V3Ag in Cmmm; HSE06; volume 14.2 Å³/atom
SrNiRuSiGe in C222_1; PBEsol; density of states within about 0.4 eV of the Fermi level 0.447 states/eV per atom; shear modulus (Hill average) 63.18 GPa; Young's modulus (Hill average) 154.3 GPa; highest zone-centre vibration of the computed cell 412.4 cm⁻¹; energy of mixing from SrNiRuGe2 and SrNiRuSi2 in the I-4m2 structure -3.610 meV/atom; Poisson's ratio (Hill average) 0.222
SnCdHg3S5 in R3m; r²SCAN; volume 27.3 Å³/atom
YTiInAl in P4mm; r2SCAN+D3(BJ)-ATM (remark: not the ground state); net magnetic moment 0.25 μB/atom
Y6Mg2AlIn3 in I4mm; r²SCAN; formation energy -0.45 eV/atom
wurtzite AlAs in P63mc; r²SCAN; volume 22.9 Å³/atom; vs experiment: AlAs (F-43m): volume = 22.67 Å³/atom (diffraction)
Zr4Nb4Al3Ga in Amm2; PBEsol; density of states within about 0.4 eV of the Fermi level 0.810 states/eV per atom; highest zone-centre vibration of the computed cell 337.5 cm⁻¹
Cu2CdSnTe4 in I-42m, under uniaxial strain of +1.6% in the [001] direction, other dimensions fixed; HSE06; calculated band gap 0.69 eV
CaPb2WO6 in C2/m; MACE-MPA-0 (machine-learned potential); bulk modulus 107 GPa
KMgAs in P4/nmm; PBEsol; formation energy -0.68 eV/atom
MgZn2SSeTe in P1; r²SCAN; volume 24.6 Å³/atom
Ta3V2CN4 in P-6m2; r²SCAN; lattice constant a 2.892 Å; lattice constant c 13.91 Å; density 11.75 g/cm³; mean distance to the nearest neighbour 2.162 Å
Sr2PtH4 in I4/mmm, biaxially strained by -1% in the (001) plane; SevenNet-l3i5 (machine-learned potential); volume 14.7 Å³/atom
VHfCN in I-4m2, at the lattice parameters of TiHfCN; r2SCAN+SOC; density of states within about 0.2 eV of the Fermi level 0.444 states/eV per atom
MgZrRu4 in F-43m; LDA; formation energy -0.12 eV/atom
CsK3Pb4O6 in R3; GW (G0W0@r2SCAN); calculated band gap 2.80 eV
IrCoAl2 in Fm-3m; r²SCAN; phonon-limited resistivity at 300 K 4.4 μΩ cm
AgSn in P21/m; PET-OMat-S (machine-learned potential); volume 22.4 Å³/atom
In4NAs2Sb in R3m; r²SCAN; volume 26.6 Å³/atom
GdAgTe2 in P-42_1m; MS0; largest spin moment on one atom 6.861 μB
ZrSnSSe3 in P3m1, at 1.5 gigapascals; DD-RSH-CAM+SOC; calculated smallest direct gap 1.664 eV
tungsten oxytribromide in C2/m; rVV10; density of states within about 0.2 eV of the Fermi level 0.974 states/eV per atom
NiSn2 in R-3m, on the lattice of AuSn2; HSE06; density of states within about 0.2 eV of the Fermi level 0.427 states/eV per atom
TiMoCu in P4/nmm; SCAN (remark: doubtful: it includes the strain energy of another functional's geometry); formation energy -0.19 eV/atom
wurtzite ZnS in P63mc, -2.4% uniaxial strain along [11-20]; optB88-vdW; energy relative to the unstrained cell 3.327 meV/atom; uniaxial stress, positive in tension -2.178 GPa
InZr6Al in P4/mmm; PBEsol; density of states within about 0.2 eV of the Fermi level 0.773 states/eV per atom; shear modulus (Hill average) 55.94 GPa; Young's modulus (Hill average) 142.7 GPa; elastic constant C11 151.6 GPa; elastic constant C12 83.08 GPa; elastic constant C13 82.68 GPa
antifluorite rubidium oxide in Fm-3m; r²SCAN; lattice constant a 6.759 Å; density 4.021 g/cm³; mean distance to the nearest neighbour 2.927 Å; vs experiment: a = 6.754 Å (fluorite or antifluorite type), density = 4 g/cm³
vanadium arsenide in I4_1md; r²SCAN; volume 14.9 Å³/atom
Gd3NiAg2 in P4/mmm; r²SCAN; transverse speed of sound in a polycrystal 1.600 km/s; elastic Debye temperature 189.3 K
LaPt2Zn2 in Fmmm; AM05; density of states within about 0.4 eV of the Fermi level 0.472 states/eV per atom
NiAuAg2 in R3m; EAM (force field); volume 15.8 Å³/atom
Ca3GaO in Pm-3m; optB88-vdW; density of states within about 0.4 eV of the Fermi level 0.582 states/eV per atom; highest zone-centre vibration of the computed cell 353.0 cm⁻¹